Crystal	Space group	Case	Method	Result	expt.
trigonal ordered Hf$_{0.25}$Zr$_{0.25}$Ti$_{0.5}$Se$_{2}$	P3m1, #156	-	LDA	calculated band gap 0.00 eV	-
CdZnAl4O8	F-43m	+1.5% uniaxial strain along [110]	PBE	electron effective mass 0.31 m_e	-
rhombohedral ordered Sc$_{0.5}$Ga$_{0.5}$N	R$\bar{3}$m, #166	+0.75% uniaxial strain parallel to [0001]	MACE-MPA-0 (machine-learned potential)	volume 10.6 Å³/atom	-
tetragonal ordered BaZr$_{0.5}$Ti$_{0.5}$O$_{3}$	P4mm, #99	-1.5% (110) biaxial strain	PBE	lattice constant a 4.141 Å; lattice constant c 8.121 Å; density 6.081 g/cm³; mean distance to the nearest neighbour 2.185 Å; shortest distance from Zr to its first shell of neighbours 2.070 Å; longest distance from Zr to its first shell of neighbours 2.126 Å	-
rhombohedral MoSTe	R3m, #160	-	r²SCAN+D3(BJ)	volume 21.2 Å³/atom	-
monoclinic ordered Sn$_{0.5}$Si$_{0.5}$O$_{2}$	C2, #5	-	PBEsol	elastic Debye temperature 251.5 K	-
monoclinic ordered Ge$_{0.8125}$Sn$_{0.1875}$	Cm, #8	-	PBE	density 5.156 g/cm³; mean distance to the nearest neighbour 2.528 Å; lattice constant a 27.53 Å; lattice constant b 4.200 Å; lattice constant c 7.272 Å; β of the conventional cell 95.08 °	-
L12 Rh$_{3}$Th	-	-	SevenNet-0 (machine-learned potential)	lowest optical phonon at the zone centre (negative if imaginary) 85.46 cm⁻¹	-
tetragonal NiSe	P4$_{2}$/mmc, #131	+1.5% uniaxial strain parallel to [001]	r²SCAN+SOC	mean Fermi velocity 1.496 10⁵ m/s	-
rhombohedral BrCsF$_{6}$	R$\bar{3}$, #148	-1.5% uniaxial strain parallel to [0001]	PBEsol	volume 18.1 Å³/atom	unstrained BrCsF6 (R-3): volume 17.48 Å³/atom (diffraction)
ClScTe	-	freestanding sheet, under an in-plane biaxial strain of +2%	PET-MAD-S 1.6 (machine-learned potential)	lowest optical phonon at the zone centre (negative if imaginary) 119.7 cm⁻¹	-
cubic RuTe$_{2}$	-	at 6 GPa	r2SCAN	calculated smallest direct gap 0.462 eV	-